First-principles data

Mo<sub>4</sub>SeTe<sub>7</sub> [Pm, #6] by PBE0@PBE → computed smallest valence-to-conduction band gap at the same k-point 1.788 eV
YTaO4 [P21] by PBE0@PBE → computed smallest valence-to-conduction band gap at the same k-point 5.937 eV; vs experimental value: YTaO4 (C2/c): optical gap 5.0 eV (single crystal, absorption edge from Tauc plots of polarized transmittance)
BaZn<sub>2</sub>As<sub>2</sub> (barium zinc arsenide) [Pnma, #62] by PBE+D3(BJ) (remark: doubtful: the gap is so narrow that the bands may be crossed or inverted) → computed smallest valence-to-conduction band gap at the same k-point 0.019 eV
WSSe [P3m1, #156] by HSE06@PBE → computed smallest valence-to-conduction band gap at the same k-point 1.233 eV; vs experimental value: WSSe (alloy, P63/mmc): optical gap 1.77 eV (1 layer, micro-photoluminescence peak)
Y<sub>3</sub>AlO<sub>6</sub> (yttrium aluminum oxide) [R3, #146], using the In<sub>3</sub>AlO<sub>6</sub> cell parameters by HSEsol → computed smallest valence-to-conduction band gap at the same k-point 6.708 eV
BaSrZrTiO6 [Pmm2], +4.5% biaxial strain in the (001) plane by PBEsol → computed smallest valence-to-conduction band gap at the same k-point 2.273 eV
Al<sub>2</sub>Ga<sub>6</sub>Te<sub>3</sub>Se<sub>3</sub>S<sub>2</sub> [Pm, #6], 1.5 GPa by r2SCAN+D3(BJ) → computed smallest valence-to-conduction band gap at the same k-point 1.156 eV
ZrSi<sub>3</sub>O<sub>8</sub> [P2/m, #10] by r2SCAN → computed smallest valence-to-conduction band gap at the same k-point 1.752 eV
HfGeTiSiO8 [I-4m2], at 10 GPa by PBEsol → computed smallest valence-to-conduction band gap at the same k-point 1.523 eV
SbSe2 [C2/c] by HSE06@PBE (remark: doubtful: the step to a band edge, which was taken from another method's bands, may not hold here) → computed smallest valence-to-conduction band gap at the same k-point 0.678 eV
tetragonal PbTiO3 [P4mm], -1.5% uniaxial strain along [110] by GLLB-SC → computed smallest valence-to-conduction band gap at the same k-point 4.146 eV
BiNbBr8 [C2/m], +1.5% biaxial strain in the (001) plane, other dimensions held by HSE06@PBE → computed smallest valence-to-conduction band gap at the same k-point 1.430 eV
wurtzite ZnTe [P63mc] by LDA+SOC → computed smallest valence-to-conduction band gap at the same k-point 0.539 eV; vs experimental value: ZnTe (P63mc): band gap 2.3 eV (nanostructure, micro-photoluminescence of single nanowires at room temperature)
CuSbOSe [R3m], at 2 GPa by PBE0 → computed smallest valence-to-conduction band gap at the same k-point 2.575 eV
GeSi<sub>5</sub> [C2/m, #12], (100) in-plane biaxial strain of +1.2% by HSE06@PBE → computed smallest valence-to-conduction band gap at the same k-point 0.967 eV
In<sub>2</sub>GaAl<sub>3</sub>N<sub>6</sub> (indium gallium aluminum nitride) [Cm, #8], uniaxially strained by +2.4% along [100] by MS2 → computed smallest valence-to-conduction band gap at the same k-point 1.508 eV
pyrite-type CdS<sub>2</sub> [Pa-3, #205], uniaxially strained by +1% along [111] by optB88-vdW → computed smallest valence-to-conduction band gap at the same k-point 1.321 eV
LaScO3 [I4/mcm] by HSE06 → computed smallest valence-to-conduction band gap at the same k-point 4.715 eV; vs experimental value: LaScO3 (Pnma): band gap 6.0 eV (onset of optical conductivity)
zinc silicon nitride [P3m1, #156], uniaxially strained by -0.5% along [0001] by GLLB-SC → computed smallest valence-to-conduction band gap at the same k-point 1.941 eV
In<sub>2</sub>Ga<sub>5</sub>AlN<sub>8</sub> (indium gallium aluminum nitride) [P3m1, #156], (0001) in-plane biaxial strain of -1.6% by PBE → computed smallest valence-to-conduction band gap at the same k-point 0.505 eV
FeSi-type ruthenium monosilicide by PBE0 (remark: doubtful: the step to a band edge, which was taken from another method's bands, may not hold here) → computed smallest valence-to-conduction band gap at the same k-point 1.419 eV; vs experimental value: band gap 0.26 eV (electrical transport)
KSn<sub>2</sub>Cl<sub>5</sub> (potassium tin chloride) [I4/mcm, #140], 4 GPa by LDA → computed smallest valence-to-conduction band gap at the same k-point 2.421 eV
NaCuO (sodium copper oxide) [I4/mmm, #139] by PBE → computed smallest valence-to-conduction band gap at the same k-point 1.387 eV
Cu2InGaO4 [P-3m1], +2.4% uniaxial strain along [1-100] by PBEsol+U → computed smallest valence-to-conduction band gap at the same k-point 1.357 eV